[hybrid DFT (HSE06)] ordered Ba₀.₅Sr₀.₅NbO₃ (space group P4/mmm, tetragonal): computed bandgap = 0.0 eV
[DFT (r2SCAN)] Hg1 Zr1 (space group P4/mmm, tetragonal): computed bandgap = 0.0 eV
[DFT (r2SCAN)] Co3 Ge2 Sc1 (space group C2/m, monoclinic): computed bandgap = 0.0 eV
[GW (G0W0@r2SCAN)] Ba2CdB6O12 (space group R-3): computed bandgap = 7.4 eV [experiment: band gap 4.59 eV (powder, UV-vis-NIR diffuse reflectance)]
[hybrid DFT (HSE06)] Co3 Y1 (space group Cmcm, orthorhombic): computed bandgap = 0.0 eV
[DFT (r2SCAN)] Ni2 Pd1 Zn8 (space group Cmmm, orthorhombic): computed bandgap = 0.0 eV
[hybrid DFT (HSE06)] FePaOsO6 (space group C2/c): computed bandgap = 1.1 eV
[DFT (r2SCAN)] Ca1 O5 Pb1 Si1 (space group C2/c, monoclinic): computed bandgap = 2.4 eV
[hybrid DFT (HSE06)] Ag1 O2 Po1 Rb5 (space group P4/mmm, tetragonal): computed bandgap = 2.2 eV
[hybrid DFT (HSE06)] Ba1 Ge1 Li2 Te4 (space group I-42m, tetragonal): computed bandgap = 0.9 eV
[r2SCAN+U] Cs₂Co(SO₄)₂·6H₂O (space group P2₁/c, monoclinic): computed bandgap = 4.1 eV
[DFT (r2SCAN)] Fe2RuIr9 (space group P4/mmm): computed bandgap = 0.0 eV